Q: What does PET-OMat-S (machine-learned potential) give for TaNb2C3 (space group Immm)?
A: The volume is 11 Å³ per atom.

Q: What does PBE give for SnCuNi₂ (space group F4̄3m)?
A: The volume is 14 Å³ per atom.
In the lab, SnCuNi2 (Fm-3m) shows a volume of 13.05 Å³/atom (diffraction).

Task: estimate the PBE result for MgSiO3 (space group R32) (-2.4% uniaxial strain along [1-100]).
Answer: lattice constant a 4.818 Å, lattice constant c 12.95 Å, density 3.780 g/cm³, mean distance to the nearest neighbour 1.840 Å, shortest distance from Si to its first shell of neighbours 1.796 Å and longest distance from Si to its first shell of neighbours 1.844 Å
Measurements on unstrained MgSiO3 (enstatite, Pbca) find a density of 3.2 g/cm³ (approximate value).

Q: What does LDA give for a 2D sheet of Mo₂SeS₃ (+1.6% biaxial strain in its plane)?
A: The lowest optical phonon at the zone centre (negative if imaginary) is 135.6 cm⁻¹.

Q: What does MACE-MPA-0 (machine-learned potential) give for α-quartz GeO2 (space group P3121) (remark: without LO-TO splitting)?
A: The top optical phonon is 851 cm⁻¹.
Experimentally, GeO2 (P3121) has a highest zone-centre phonon of 960 cm⁻¹ (Raman).

Q: What does LDA give for Ni?
A: The elastic constant C12 is 205.9 GPa, the elastic constant C44 is 154.4 GPa and the largest spin moment on one atom is 0.601 μB.
When it is measured, the C12 is 153 GPa (fcc, 300 K), the C44 is 125 GPa (fcc) and the ordered moment is 0.6 μB (for Ni, reduced to saturation at 0 K).

Q: What does PET-OMat-S (machine-learned potential) give for SnO₂ (space group P3₂21) (on the lattice of TiO2)?
A: The lowest optical phonon at the zone centre (negative if imaginary) is 91.26 cm⁻¹.

Task: estimate the PBE+rVV10L result for Al₇CoTi₄ (space group Imm2) (-1.5% biaxial strain in the (001) plane).
Answer: density of states within about 0.4 eV of the Fermi level 0.601 states/eV per atom

Q: What does PET-OMat-S (machine-learned potential) give for B3 AlP (-0.8% biaxial strain in the (001) plane)?
A: The energy relative to the unstrained cell is 1.118 meV/atom and the mean in-plane stress, positive in tension is -1.061 GPa.

Task: estimate the r2SCAN result for a sheet of MoSeTe (remark: doubtful).
Answer: electron affinity 4.4 eV

Q: What does PBE give for WS₃ (space group P4/ncc)?
A: The mean electron mass is 0.64 electron masses.

Task: estimate the SevenNet-l3i5 (machine-learned potential) result for NiRu₂Si₆ (space group Immm).
Answer: lowest optical phonon at the zone centre (negative if imaginary) 95.22 cm⁻¹

Task: estimate the PBE result for Y₃BePS₄ (space group P4̄3m) (-4.5% biaxial strain in the (001) plane).
Answer: energy relative to the unstrained cell 31.02 meV/atom and mean in-plane stress, positive in tension -4.996 GPa

Q: What does PBEsol give for InScN₂ (space group P3̄m1)?
A: The bulk modulus is 196 GPa.

Q: What does PBE give for ScSb₃Se₃Te₃ (space group Cm) (at 2 GPa) (remark: doubtful)?
A: The hole mass (harmonic mean over directions) is 0.217 m_e.

Task: estimate the PBE+D3(BJ) result for Re₂Mo₂S₅Se₃ (space group Cm).
Answer: density of states within about 0.4 eV of the Fermi level 0.426 states/eV per atom

Q: What does rSCAN give for TiSiC₂ (space group R3m)?
A: The volume is 12 Å³ per atom.

Task: estimate the r2SCAN+D3(BJ) result for a 2D sheet of In₂SeS.
Answer: energy of formation -0.7 eV per atom

Q: What does PBEsol give for MnCoFe6 (space group Pmm2) (at 16 GPa)?
A: The density of states within about 0.2 eV of the Fermi level is 1.115 states/eV per atom.

Q: What does MACE-MPA-0 (machine-learned potential) give for GaInMn₆C₂ (space group P4/mmm)?
A: The lowest optical phonon at the zone centre (negative if imaginary) is 105.8 cm⁻¹.

Q: What does HSE06 give for Ge2VSbTe5 (space group P3m1) (+0.8% biaxial strain in the (0001) plane)?
A: The largest spin moment on one atom is 2.104 μB.

Task: estimate the PBE+D3 result for LiAg2Ga (space group Fm-3m) (on the lattice of LiAg2Al).
Answer: lowest optical phonon at the zone centre (negative if imaginary) 105.7 cm⁻¹

Q: What does PET-OMat-S (machine-learned potential) give for BaCsI₃ (space group Pnma)?
A: The volume is 53 Å³ per atom.

Task: estimate the rigid-ion Morse (force field) result for tetragonal TiBaO₃ (at 8 GPa) (remark: doubtful).
Answer: volume 12 Å³ per atom
When TiBaO3 (P4mm) at ambient pressure is measured, the volume is 12.86 Å³/atom (diffraction).